DFT results

When cubic Zn₂PtZr (F4̄3m, No. 216) is calculated with vdW-DF3-opt1, the atomic volume is 15.9 A^3/atom.
We ran TM on CrMo3Ru2 (R-3m) (+2.4% biaxial strain in the (11-20) plane) and found that its atomic volume is 15.0 A^3/atom.
When rhombohedral MgCaSe₂ (R3m, No. 160) is calculated with LDA, the atomic volume is 22.1 A^3/atom.
We ran BEEF-vdW on monoclinic Pt₃S₂Se₄ (Cm, No. 8) (remark: doubtful: it relaxed to a cell whose proportions differ from the given one's by over 8%) and found that its atomic volume is 23.4 A^3/atom.
We ran r2SCAN on orthorhombic In₄PtNiCa₂ (Amm2, No. 38) and found that its atomic volume is 22.0 A^3/atom.
We ran MACE-MPA-0 (machine-learned potential) on tetragonal AgLaO (P4/nmm, No. 129) and found that its atomic volume is 21.3 A^3/atom.
We ran r2SCAN on rhombohedral Au₃LiNa₂C₆ (R32, No. 155) and found that its atomic volume is 19.3 A^3/atom.
When tetragonal Ag₅F₄Br (I4/m, No. 87) is calculated with PET-MAD-S 1.6 (machine-learned potential), the atomic volume is 16.4 A^3/atom.
When MgLuPt2Al2 (P-3m1) is calculated with LDA, the atomic volume is 16.8 A^3/atom.
We ran PBEsol on hexagonal Ga₂Al₃CoNb₃ (P6̄2m, No. 189) and found that its atomic volume is 15.1 A^3/atom.
We ran r2SCAN on cubic Co₄N (Pm3̄m, No. 221) and found that its atomic volume is 10.2 A^3/atom.
We ran MACE-MPA-0 (machine-learned potential) on tetragonal NiRh₂AlC (P4/mmm, No. 123) and found that its atomic volume is 12.1 A^3/atom.
We ran r2SCAN on trigonal Al₅InAs₄P₂ (P3m1, No. 156) and found that its atomic volume is 22.9 A^3/atom.
We ran PET-MAD-S 1.6 (machine-learned potential) on orthorhombic Ga₂InAs₃ (Cmc2₁, No. 36) and found that its atomic volume is 24.6 A^3/atom.
Experiment gives SrCO3 (Pnma) a volume of 12.95 Å³/atom (diffraction). We ran PBEsol on rhombohedral SrCO₃ (R3m, No. 160) and found that its atomic volume is 12.7 A^3/atom.
When tetragonal BSi₂P (I4̄2d, No. 122) (+2.4% axial strain in the [100] direction) is calculated with LDA, the atomic volume is 15.1 A^3/atom.
We ran HSE06 on SrInF6 (Fm-3m) and found that its atomic volume is 22.6 A^3/atom.
When rhombohedral CsIBr₂ (R3̄m, No. 166) is calculated with PBEsol+D4, the atomic volume is 36.6 A^3/atom.
We ran r2SCAN on hexagonal Ga₂Cu₄Ti₃ (P6̄2m, No. 189) and found that its atomic volume is 14.1 A^3/atom.
When monoclinic Ta₂SiGe₃ (C2, No. 5) is calculated with PBEsol, the atomic volume is 15.5 A^3/atom.
We ran PBEsol on rhombohedral Ni₂PdGe₄ (R3̄m, No. 166) (biaxially strained by +1.5% in the (0001) plane) and found that its atomic volume is 15.3 A^3/atom.
We ran PBEsol on Mg3HgO4 (Pmmm) and found that its atomic volume is 10.8 A^3/atom.
When rhombohedral ZnHg₂BeTe₄ (R3m, No. 160) is calculated with MACE-MPA-0 (machine-learned potential), the atomic volume is 31.3 A^3/atom.
As measured, WZnBa2O6 (Fm-3m) has a volume of 13.37 Å³/atom (diffraction). We ran PET-MAD-S 1.6 (machine-learned potential) on cubic double perovskite WZnBa₂O₆ and found that its atomic volume is 13.4 A^3/atom.